According to hybrid DFT (HSE06), VCuAu₂ (I4̄m2, no. 119) (remark: not the ground state; doubtful: the cell isn't fully relaxed) has a V/N of 15.9 A^3/atom.
At the hybrid DFT (HSE06) level, HfNb2Ru3N6 (P312) shows a V/N of 10.2 A^3/atom.
According to MACE-MPA-0 (machine-learned potential), RbKAuP (Ama2, no. 40) (remark: doubtful: it relaxed to a cell whose proportions differ from the given one's by over 8%) has a V/N of 31.0 A^3/atom.
At the DFT-PBEsol level, χ-WCo₃ (-2% biaxial strain in the (0001) plane) shows a V/N of 10.8 A^3/atom. Measurements on unstrained WCo3 (P63/mmc) find a volume of 11.69 Å³/atom (diffraction).
At the DFT (LDA) level, scheelite-type zirconium germanate shows a V/N of 10.2 A^3/atom. Experiment gives it a volume of 10.41 Å³/atom (diffraction).
According to PET-MAD-S 1.6+D3(BJ) (machine-learned potential), In₃GaAl₂As₆ (P3m1, no. 156) has a V/N of 25.2 A^3/atom.
According to DFT-PBEsol, SrLaAgSe3 (Cmcm) has a V/N of 26.5 A^3/atom.
At the HSE06+D3(BJ) level, Y₄Sb₂S₃ (P3̄m1, no. 164) shows a V/N of 26.0 A^3/atom.
At the optPBE-vdW level, CuAl₅ (C2/m, no. 12) shows a V/N of 15.8 A^3/atom.
At the WC level, Sr2CaS3 (P-3m1) shows a V/N of 25.3 A^3/atom.
According to PET-OMat-S (machine-learned potential), YRu2P2 (Fmmm) has a V/N of 15.7 A^3/atom.
According to hybrid DFT (HSE06), CaAg₂Au₃ (R3m, no. 160) has a V/N of 20.2 A^3/atom.
At the hybrid DFT (HSE06) level, Li₂InGaSe₄ (I4̄, no. 82) (at 3 GPa) shows a V/N of 23.2 A^3/atom.
At the DFT (r2SCAN) level, GaSi₃C₃N (Pm, no. 6) shows a V/N of 10.5 A^3/atom.
At the SG4 level, IrPtSn₄ (P4/mmm, no. 123) (-1.6% biaxial strain in the (001) plane) shows a V/N of 21.3 A^3/atom.
At the DFT-PBEsol level, HfNb₄ (Fmmm, no. 69) shows a V/N of 18.2 A^3/atom.
According to DFT (r2SCAN), chromium tetraboride (Immm, no. 71) has a V/N of 7.4 A^3/atom. Experiment gives CrB4 (Immm) a volume of 7.48 Å³/atom (293 K, diffraction).
At the rSCAN level, ZrWSi (Ima2, no. 46) shows a V/N of 16.5 A^3/atom.
At the DFT (LDA) level, ZrZnAl2 (P4/mmm) shows a V/N of 16.0 A^3/atom.
At the DFT-PBEsol level, Ga₅PAsSb₃ (R3m, no. 160) shows a V/N of 25.6 A^3/atom.
According to optB86b-vdW, BaAlAu2Zn (I-4m2) has a V/N of 22.8 A^3/atom.
At the DFT (LDA) level, LiAgPb2I6 (R3) (at 6 GPa) shows a V/N of 29.4 A^3/atom.
According to DFT (r2SCAN), ZnAlAsS (R3m, no. 160) (-2.4% biaxial strain in the (0001) plane) has a V/N of 20.5 A^3/atom.
At the DFT-PBEsol level, AgCuCdGeSe₃S (P1, no. 1) shows a V/N of 23.2 A^3/atom.